First-principles data

GaInScN<sub>3</sub> (No. 9), Ti<sub>Sc</sub>, 1 in 6 by HSE06 → calculated width of the largest electronic gap close to E<sub>F</sub> 3.060 eV, calculated energy of the lowest unoccupied state relative to the highest occupied state 0.000 eV
SnTe (No. 62), Pb<sub>Sn</sub>, 1 in 16 by HSE06 → calculated width of the largest electronic gap close to E<sub>F</sub> 0.522 eV, calculated energy of the lowest unoccupied state relative to the highest occupied state 0.522 eV [observed: undoped SnTe (Fm-3m): band gap = 0.2 eV]
Cd<sub>7</sub>Se<sub>2</sub>Te<sub>5</sub> (No. 160) by r²SCAN → calculated width of the largest electronic gap close to E<sub>F</sub> 0.724 eV, calculated energy of the lowest unoccupied state relative to the highest occupied state 0.724 eV [observed: Cd7Se2Te5 (alloy, F-43m): band gap = 1.39 eV (film, 295 K, band-edge)]
Zn<sub>4</sub>Mg<sub>3</sub>O<sub>7</sub> (No. 44) by r²SCAN → calculated width of the largest electronic gap close to E<sub>F</sub> 2.139 eV, calculated energy of the lowest unoccupied state relative to the highest occupied state 2.139 eV
YHBrI (No. 186) by rVV10 → calculated width of the largest electronic gap close to E<sub>F</sub> 2.998 eV, calculated energy of the lowest unoccupied state relative to the highest occupied state 2.998 eV
BiInTe (No. 62) by B3PW91 → calculated width of the largest electronic gap close to E<sub>F</sub> 1.379 eV, calculated energy of the lowest unoccupied state relative to the highest occupied state 1.379 eV
ordered Sc<sub>1.5</sub>Al<sub>1.5</sub>NO<sub>3</sub> (No. 12), Mn<sub>Sc</sub> (4-fold site), 1 in 6 by HSE06 → calculated width of the largest electronic gap close to E<sub>F</sub> 2.037 eV, calculated energy of the lowest unoccupied state relative to the highest occupied state 1.964 eV, net magnetic moment of the simulation cell (spin only) 4 μ_B, largest local magnetic moment (spin contribution) 3.914 μ_B
ordered Cd<sub>0.5</sub>Zn<sub>0.5</sub>S (No. 25), As<sub>S</sub> (next to 4 Cd), 1 in 12 by HSE06 → calculated width of the largest electronic gap close to E<sub>F</sub> 1.496 eV, calculated energy of the lowest unoccupied state relative to the highest occupied state 0.000 eV
CdCaPH (No. 186), Sc<sub>Ca</sub>, 1 in 8 by optB86b-vdW → calculated width of the largest electronic gap close to E<sub>F</sub> 0.961 eV, calculated energy of the lowest unoccupied state relative to the highest occupied state 0.000 eV
Mg2Cd3S5 (R3m) by AM05 → calculated width of the largest electronic gap close to E<sub>F</sub> 1.662 eV, calculated energy of the lowest unoccupied state relative to the highest occupied state 1.662 eV
Al<sub>2</sub>Ca<sub>3</sub>P<sub>4</sub> (No. 15) by GGA-PBEsol → calculated width of the largest electronic gap close to E<sub>F</sub> 1.103 eV, calculated energy of the lowest unoccupied state relative to the highest occupied state 1.103 eV
CsF<sub>2</sub> (No. 139), K<sub>Cs</sub>, 1 in 18 by HSE06 → calculated width of the largest electronic gap close to E<sub>F</sub> 3.617 eV, calculated energy of the lowest unoccupied state relative to the highest occupied state 3.617 eV
Au2ZnAt4 (P-42m), Al substituting for Zn, 1 in 4 by HSE06 (remark: doubtful: the k-mesh, or the interpolation on it, may be too coarse) → calculated width of the largest electronic gap close to E<sub>F</sub> 1.022 eV
AlAgS<sub>2</sub> (No. 156), Ca<sub>Ag</sub>, 25% Ca by HSE06 → calculated width of the largest electronic gap close to E<sub>F</sub> 2.517 eV, calculated energy of the lowest unoccupied state relative to the highest occupied state 0.000 eV [observed: undoped AlAgS2 (chalcopyrite, I-42d): band gap = 3.13 eV]
ordered In<sub>0.5</sub>Ga<sub>0.25</sub>Al<sub>0.25</sub>As (No. 121), Sn<sub>Ga</sub>, 1 in 5 by HSE06 → calculated width of the largest electronic gap close to E<sub>F</sub> 0.853 eV, calculated energy of the lowest unoccupied state relative to the highest occupied state 0.000 eV
thortveitite-type In<sub>2</sub>Si<sub>2</sub>O<sub>7</sub>, Au<sub>In</sub>, 1 in 6 by r²SCAN (remark: doubtful) → calculated width of the largest electronic gap close to E<sub>F</sub> 1.504 eV